HSE06 hybrid DFT gives Cu₂ZnCdGa₂S₆ (P1) (+2.4% equibiaxial strain in (001), other strain components zero) a calculated smallest direct gap of 1.482 eV, a hole mass (harmonic mean over directions) of 0.533 m_e, an energy relative to the unstrained cell of 11.99 meV/atom and a mean in-plane stress, positive in tension of 3.744 GPa. MACE-MPA-0 (machine-learned potential) gives BaCuTeO₆ (P-31m) a bulk modulus of 49 GPa. DFT (PBEsol) gives SrNbPO₂ (P4/mmm) a volume of 16.3 Å³ per atom. r2SCAN meta-GGA predicts that Ni2Co7 (Immm) has a volume of 10.7 Å³ per atom. DFT-LDA predicts that sodium bifluoride (R-3m) has a bulk modulus of 44 GPa. DFT-LDA gives FeCl₂F₆ (R-3) (cell parameters taken from OsCl₂F₆) (remark: doubtful: the average over energy may be far from the value at the Fermi level itself, and can even change the other way) a density of states within about 0.2 eV of the Fermi level of 0.588 states/eV per atom. SCAN+rVV10 gives K₂NaTiOF₅ (I4mm) (remark: doubtful: it includes the strain energy of another functional's geometry) an energy of formation of -3.36 eV per atom. DFT (PBEsol) gives HgInGa₄S₈ (P-42m) a density of states within about 0.4 eV of the Fermi level of 0.176 states/eV per atom. r2SCAN+SOC predicts that La₂Co₄GeSb₃ (P-4m2) has a density of states within about 0.2 eV of the Fermi level of 0.681 states/eV per atom, a largest spin moment on one atom of 1.152 μB and a largest orbital moment on one atom, in size of 0.075 μB. DFT (PBEsol) predicts that ordered In₀.₆Ga₀.₄As (P4/mmm) (cell parameters taken from In₃Ga₂Sb₅) (remark: doubtful) has a density of states within about 0.2 eV of the Fermi level of 0.398 states/eV per atom. MS1 predicts that RuGa2 (Fddd) (+0.5% biaxial strain in the (001) plane) has a volume of 14.0 Å³ per atom. vdW-DF3-opt2 predicts that Ta₂MoWSi₂C₆ (Cm) (+2.4% equibiaxial strain in (001), other strain components zero) has a density of states within about 0.4 eV of the Fermi level of 0.448 states/eV per atom. Measurements on unstrained BaZrO3 (cubic perovskite, Pm-3m) find a static permittivity of 36 (ceramic, 300 K, dielectric spectroscopy). r2SCAN meta-GGA gives cubic perovskite barium zirconate (-3% equibiaxial strain in (110), other strain components zero) a static permittivity of 44.2. BEEF-vdW predicts that tetragonal Sr₂CoOsO₆ has a volume of 12.6 Å³ per atom. HSE06 hybrid DFT predicts that KTlI₂ (R-3m) (pressure: 8 GPa) has a lattice constant a of 4.297 Å, a lattice constant c of 24.89 Å, a density of 6.226 g/cm³, a mean distance to the nearest neighbour of 3.220 Å, a shortest distance from K to its first shell of neighbours of 3.207 Å and a longest distance from K to its first shell of neighbours of 3.207 Å. r2SCAN meta-GGA predicts that Hf₂Zr₂TiO₁₀ (R3m) has a mean electron mass of 3.55 electron masses. TASK gives RbMgAs (P4/nmm) (cell parameters taken from RbMgSb) a mean electron mass of 0.24 electron masses. DFT (PBEsol) predicts that MgHg₂ZnTe₄ (Pmm2) ([001] axis strained uniaxially by -3%) has a volume of 32.3 Å³ per atom. TPSS predicts that rock-salt TaC (Fm-3m) has a calculated band gap of 0.00 eV. DFT (PBEsol) gives FePtPd2 (P3m1) (spins parallel) a volume of 14.0 Å³ per atom. PET-OMat-S (machine-learned potential) predicts that Ag₂PtI₃Br (Amm2) (remark: without LO-TO splitting) has a top optical phonon of 220 cm⁻¹. PBEsol+DMFT gives Sr₂Mo₂CP₂ (C2/m) ((100) biaxial strain, ε = -1%) a largest lasting moment of a d shell in the paramagnet of 0.257 μB, a largest instantaneous moment of a d shell of 1.756 μB and a mass enhancement of the quasiparticles of 1.199. DFT (PBEsol) gives Hf₄MnFe₃ (P4/mmm) (pressure: 8 GPa) a density of states within about 0.2 eV of the Fermi level of 0.583 states/eV per atom and a largest spin moment on one atom of 0.028 μB. r2SCAN meta-GGA predicts that SrMgSn₂Se₄ (P2/m) has a volume of 27.0 Å³ per atom. DFT-LDA predicts that Mo₂ReSnS₈ (Pmm2) (Pmm2 ordering, 57% unlike pairs) has a density of states within about 0.4 eV of the Fermi level of 0.381 states/eV per atom. r2SCAN meta-GGA predicts that Co₄ZnSi₃ (R3) ((0001) biaxial strain, ε = -2.4%) has a strain normal to the (0001) plane of 1.817 %. r2SCAN meta-GGA predicts that GeTi₂C₂Sn (I-4m2) has a volume of 17.1 Å³ per atom. HSE06 hybrid DFT gives PtPd₃P (C2/m) (remark: doubtful: it includes the strain energy of another functional's geometry) an energy of formation of -0.54 eV per atom. DFT (PBEsol) gives Lu₅BiS₄ (Immm) a bulk modulus of 94 GPa. HSE06 hybrid DFT gives Co₂Ag₂CuRh (C2/m) a net moment of 0.83 μB per atom. r2SCAN meta-GGA gives PbNb6S16 (Amm2) (at 2 GPa) a volume of 22.1 Å³ per atom. PET-OMat-S (machine-learned potential) predicts that InTi₃Bi₅ (P6/mmm) has a lowest optical phonon at the zone centre (negative if imaginary) of -59.34 cm⁻¹.